DFT results

hexagonal NiKSiO₄ [P6₃] | PBE+U | heat of formation -2.16 eV/atom
hexagonal TiO₂ [P6₂22] | r²SCAN | mean atomic volume 19.7 Å3/atom [observed: TiO2 (P42/mnm): volume = 10.39 Å³/atom (diffraction)]
hexagonal close-packed Ag | PBEsol | mean atomic volume 16.6 Å3/atom [observed: volume = 17.81 Å³/atom (diffraction)]
triclinic NaBH₈O₇ [P1̄], +2% biaxial strain in the (001) plane | PBE+D3(BJ) | E_strain 0.612 meV atom⁻¹ | half-trace of the in-plane stress tensor (compression negative) 0.941 GPa
Ti6ZnSn [P-6m2], +1% biaxial strain in the (11-20) plane, other dimensions held | PBEsol | nearest-neighbor distance averaged over all atoms 2.855 Å | shortest Ti nearest-neighbour distance 2.850 Å | longest Ti bond length in the first coordination shell 2.906 Å
rhombohedral ordered Sn₀.₁₂₅Ge₀.₁₂₅Si₀.₇₅ [R3m], +3.6% biaxial strain in the (0001) plane, other dimensions held | LDA (remark: doubtful: the gap is so narrow that the bands may be crossed or inverted) | calculated min. direct gap 0.293 eV
monoclinic Cr₂MnS₄ [C2/m] | PW91+U | largest local spin magnetic moment μ_spin 4.341 μ_B [observed: Cr2MnS4 (Fd-3m): ordered moment = 4.7 μB (for Mn, at 4.2 K, by neutron diffraction)]
HfNbRe2 [C2/m] | r²SCAN | mean atomic volume 16.6 Å3/atom
cubic SnPbCs₂Br₆ [Fm3̄m], +1.6% uniaxial strain along [001], other dimensions held | MACE-MPA-0+D3(BJ) (machine-learned potential) | E_strain 1.454 meV atom⁻¹ | σ (uniaxial, tension positive) 0.699 GPa
orthorhombic ordered Zr₀.₅Ti₀.₅WSi₂ [Pmm2], +0.5% biaxial strain in the (100) plane | PBE | mean atomic volume 15.9 Å3/atom
V₂Sn₃O₈, 2D sheet, +1.2% biaxial strain in its plane | r²SCAN+rVV10 | electron affinity χ 3.55 eV
orthorhombic MnIn₃V₂O₉ [Ama2] | PBE+U | heat of formation -2.15 eV/atom
Ti2Ni2Cu2Al9 [P3m1] | PBEsol | calculated energy band gap 0.00 eV
Ca2FeH6 [Fm-3m] | PBEsol | softest optical mode frequency at q = 0 (negative if unstable) 214.5 cm⁻¹
orthorhombic Ti₃NbSi₂Ge₂ [Pmmm] | MACE-MPA-0 (machine-learned potential) | mean atomic volume 15.8 Å3/atom
orthorhombic NbTaO₅ [Pmn2₁], +1.5% biaxial strain in the (001) plane | LDA | cell length a 3.868 Å | b-axis lattice constant 3.926 Å | lattice constant c 12.74 Å | density 6.075 g/cm^3 | nearest-neighbor distance averaged over all atoms 1.880 Å | shortest Nb nearest-neighbour distance 1.796 Å
orthorhombic Si₃GeSn₂ [Imm2], -1% uniaxial strain along [010] | GFN1-xTB (tight binding) | E_strain 0.617 meV atom⁻¹ | σ (uniaxial, tension positive) -0.776 GPa
rock-salt SrTe [Fm-3m], +0.8% biaxial strain in the (001) plane | PBEsol | mean atomic volume 36.6 Å3/atom
PbSn₃O₄, 2D sheet | HSE06@PBE (remark: doubtful) | ionization potential (IP) 6.08 eV
rhombohedral Sc₂PbB₂O₇ [R32], +2% uniaxial strain along [0001], other dimensions held | PET-OMAD-S (machine-learned potential) | E_strain 2.099 meV atom⁻¹ | σ (uniaxial, tension positive) 2.006 GPa
tetragonal CoNa₅SO₂ [P4/mmm], -0.5% biaxial strain in the (001) plane | PBE+U | largest local spin magnetic moment μ_spin 1.925 μ_B
B11 AgTi, +1.5% uniaxial strain along [100] | TPSS | mean atomic volume 17.1 Å3/atom [observed: unstrained AgTi (P4/mmm): volume = 17.17 Å³/atom (diffraction)]
orthorhombic Co₃Rh [Cmmm], -0.8% biaxial strain in the (010) plane | MACE-MPA-0 (machine-learned potential) | mean atomic volume 11.9 Å3/atom
rhombohedral AlBi₂ScO₆ [R3] | PBE | calculated energy band gap 2.95 eV